Calculated properties

r2SCAN+D3(BJ) predicts that monoclinic Hf3S5Se (Cm) has a volume per atom of 22.9 Å3/atom.
PET-MAD-S 1.6 (machine-learned potential) gives CrB-type TaB a formation energy of -0.89 eV per atom.
r2SCAN+D3(BJ) predicts that a two-dimensional (2D) nanosheet of monoclinic MoWS4 (Cm) (1 layer thick) has a cleavage energy of 0.45 J m-2.
HSE06@PBE predicts that hexagonal perovskite MgCsCl3 has a calculated band gap of 6.46 eV. Experimentally, it has a band gap of 8.5 eV.
PET-OMAD-S (machine-learned potential) gives tetragonal CuPtZr2 (P4/mmm) (remark: doubtful: it relaxed to a cell whose proportions differ from the given one's by over 8%) a formation energy of -0.53 eV per atom.
DFT (PBE) predicts that P substituting for C in a sheet of C (5.56% P) has an ionization energy of 4.51 eV.
PET-OMat-S (machine-learned potential) gives Hg_Li (site 1 of 2) in rhombohedral NbTaLi2O6 (R3) (site fraction 1/8) a substitution energy of 4.90 eV.
DFT (PBEsol) predicts that Ru_Cu^{0} (13-fold site) in monoclinic Cu2Ru5NbTa6 (Pm) (28-atom host supercell, chemical potentials taken from the elemental phases) has a formation energy of -0.92 eV.
DFT (PBEsol) predicts that Mg_In in trigonal AlInPSb (P3m1) (Mg doping level: 25%) has a D(E) averaged from about 0.4 eV below to about 0.4 eV above E_F of 0.151 states/eV per atom.
PET-MAD-S 1.6 (machine-learned potential) gives triclinic La3SiI5 (P-1) a formation energy of -1.63 eV per atom.
optB86b-vdW gives the (010) face of orthorhombic PtHfGe2 (Pmn2_1) (11.5 Å thick layer) an electron work function of 4.02 eV.
PBE+D3(BJ) gives a two-dimensional (2D) nanosheet of rhombohedral BiSbS3 (R3m) (number of layers: 2) (remark: doubtful) an E_vac − E_CBM of 5.28 eV.